Computed values

compound & space group & case & functional & remark & volume [Å³ per atom] & lab value \\
\hline
paraelectric LiNbO3 & R-3c & at 5 GPa & DFT-PBE & - & 11 & LiNbO3 (R-3c) at ambient pressure: volume = 10.29 Å³/atom (diffraction) \\
tetragonal LaLiO12Pb2Ti4 & I4/mmm & - & SevenNet-l3i5 (machine-learned potential) & - & 12 & - \\
rhombohedral InO4ScZn & R3m & under uniaxial strain of +2% in the [11-20] direction & SevenNet-l3i5 (machine-learned potential) & - & 13 & - \\
orthorhombic Al3CoCuRu & Amm2 & - & CHGNet 0.3.0 (machine-learned potential) & - & 13 & - \\
trigonal ordered MoSe1.5Te0.5 & P3m1 & biaxial ε∥ = +0.5%, (0001) plane & PBE+D3(BJ) & - & 21 & - \\
4H-CSi & - & at 15 gigapascals & GFN1-xTB (tight binding) & - & 11 & CSi (R3m) at ambient pressure: volume = 10.33 Å³/atom (diffraction) \\
orthorhombic NaO5Ta2 & Cmmm & - & DFT-PBEsol & - & 12 & - \\
monoclinic Au10BiIn & C2 & biaxial ε∥ = -0.5%, (100) plane & PET-OMat-S (machine-learned potential) & - & 19 & - \\
cubic Ba2CoMoO6 & Fm-3m & biaxial ε∥ = -1%, (001) plane & DFT-r2SCAN & doubtful: the cells may differ in a second way, such as a distortion that only some of them made, so their differences needn't come from the stated change & 13 & unstrained Ba2CoMoO6 (Fm-3m): volume = 13.22 Å³/atom (diffraction) \\
Ba2LaNbS6 & C2/m & -0.8% biaxial strain in the (001) plane & DFT-PBE & - & 27 & - \\
tetragonal Br4K2Pd & I4/mmm & - & MACE-MPA-0 (machine-learned potential) & - & 33 & Br4K2Pd (P4/mmm): volume = 33.79 Å³/atom (diffraction) \\
cubic antiperovskite INa3O & - & biaxial ε∥ = -2.4%, (001) plane & DFT-PBE & - & 21 & - \\
tetragonal B2S2Te & I41md & - & PET-OMat-S (machine-learned potential) & - & 17 & - \\
rutile O2W & - & - & revTPSS & - & 11 & O2W (P21/c): volume = 11.09 Å³/atom (diffraction) \\
cubic SbSn & F-43m & - & DFT-PBEsol & - & 38 & SbSn (Fm-3m): volume = 28.79 Å³/atom (diffraction) \\
orthorhombic ordered Cd0.5Hg0.5S0.5Te0.5 & Pmm2 & - & Stillinger-Weber (force field) & - & 29 & - \\
orthorhombic PdPtSn8 & C222 & under uniaxial strain of -1.5% in the [100] direction & LAK & - & 26 & - \\
In8TeS3Se4 & P3m1 & - & PBE+D3(BJ) & - & 29 & - \\
monoclinic Ge6TiVW & P2 & - & RPBE & - & 16 & - \\
tetragonal Co3Fe2Ni2 & I4mm & under uniaxial strain of +3.6% in the [110] direction & MEAM (force field) & - & 11 & - \\
BrCu-IV & P4/nmm & biaxial ε∥ = +0.75%, (001) plane & r²SCAN+D3(BJ) & - & 21 & unstrained BrCu (F-43m): volume = 23.09 Å³/atom (diffraction) \\
trigonal ordered SnS0.75SeTe0.25 & P3m1 & under uniaxial strain of -1.5% in the [0001] direction & r²SCAN+D3(BJ) & - & 25 & - \\
rock-salt NTi & - & biaxial ε∥ = +2%, (110) plane & MEAM (force field) & - & 10 & unstrained NTi (Fm-3m): volume = 9.49 Å³/atom (diffraction) \\
monoclinic ordered In0.6Al0.4P0.6As0.4 & Cm & biaxial ε∥ = -1.5%, (001) plane & DFT-PBEsol & - & 24 & - \\